DFT results

formula	space group	system	theory	calculated band gap [eV]	measured
CaScTiPt₂	I-4m2	-	r2SCAN+SOC	0.00	-
TaIr₅ (100) surface	Cmmm	t_film = 7.7 Å	r2SCAN+SOC	0.00	-
AgAlSe₂	R-3m	-	TM	1.05	AgAlSe2 (I-42d): band gap 2.5 eV
K3ReH6	Fm-3m	-	PBEsol	0.00	-
La₃Ga₂Ge₄	-	thin film exposing the (001) face, thickness ≈ 8 Å, indices referred to the ordered cell, Zn substituted for the outermost Ga	HSE06	0.00	-
MgHgS₂ (100) surface	Pna2₁	t_film = 10.6 Å	vdW-DF2	1.88	-
CaHf₂Ir₂ (100) surface	I4/mmm	t_film = 6.6 Å	HSE06	0.00	-
Cs₂BaI₄	C2/m	-	HSE12	4.70	-
SrAg₂GaSi	I4mm	-	HSE06	0.00	-
orthorhombic Cu₂GeSe₃ (010) surface	-	t_film = 5.8 Å	r2SCAN+D3(BJ)	0.00	bulk Cu2GeSe3 (Imm2): band gap 0.78 eV (direct)
Ba2AuSi	R3m	-	BEEF-vdW	0.00	-
Gd₂ZrO₅	Cmcm	-	HSE06	5.34	-
Mn₃Si	Pmmn	-	HISS	0.00	Mn3Si (Fm-3m): band gap 0 eV (a metal, no gap)
Sr₂Mn₃As₂O₂	I4/mmm	-	r2SCAN	0.00	-
ScCo2	P63/mmc	(10-10) surface, 8.2 Å film	HSE03	0.00	bulk ScCo2 (MgCu2 type, Fd-3m): band gap 0 eV (a metal, no gap)
Rh2Au3Zn4	P-3m1	(10-10) surface, 7.4 Å film	r2SCAN+D3(BJ)+SOC	0.00	-